DFT results

* monoclinic GeHf2O6 (No. 5): r²SCAN0 calculated bandgap 6.79 eV
* tetragonal ZrPb3O5 (No. 140): WC directionally averaged hole effective mass (harmonic mean) 0.499 m_e
* trigonal InCu2AlO4 (No. 164), biaxially strained by -0.8% in the (0001) plane: PBEsol mean atomic volume 11.7 Å^3/atom
* monoclinic Cu5Pt (No. 12), uniaxial strain ∥ [001]: +1%, transverse dimensions constant: WC calculated bandgap 0.00 eV
* cubic lead hafnate (No. 221), under 4 GPa pressure: PBE conduction-band effective mass 0.27 m_e
* PtNiGeSi (Pmc21): PBEsol lattice parameter a 3.516 Å, lattice parameter b 5.894 Å, c-axis length 5.414 Å, ρ 10.49 g cm⁻³, average nearest-neighbor distance ⟨dNN⟩ 2.342 Å, minimum first-shell distance around Pt 2.357 Å
* orthorhombic Ga4Ni3Pt (No. 65): PBE density of states within about 0.2 eV of the Fermi energy 0.429 states/eV per atom
* zinc-blende gallium(III) nitride, uniaxially strained by +0.75% along [001]: PBE calculated bandgap 1.51 eV; vs observed: unstrained GaN (zincblende, F-43m): band gap = 3.3 eV (0 K, direct)
* rhombohedral GaInZn3O6 (No. 160), uniaxially strained by -1.5% along [0001]: PBE+D3(BJ) calculated bandgap 0.99 eV; vs observed: GaInZn3O6 (amorphous): optical gap = 2.95 eV (298 K, nominal target composition, film Zn content differs, Tauc plot)
* Ni4GeSi3 (Pm), +3% biaxial strain in the (001) plane: PBE density of states within about 0.2 eV of the Fermi energy 0.278 states/eV per atom, mean in-plane stress (negative in compression) 6.949 GPa
* monoclinic IrRu3O8 (No. 12), biaxially strained by +1.5% in the (001) plane: GFN1-xTB (tight binding) mean atomic volume 10.9 Å^3/atom
* magnesite (magnesium carbonate) (No. 167), uniaxially strained by +2.4% along [11-20]: PBE (remark: without LO-TO splitting) highest-frequency Γ mode without LO–TO splitting 1412 cm-1; vs observed: unstrained MgCO3 (R-3c): highest zone-centre phonon = 1446 cm⁻¹ (single crystal, Raman)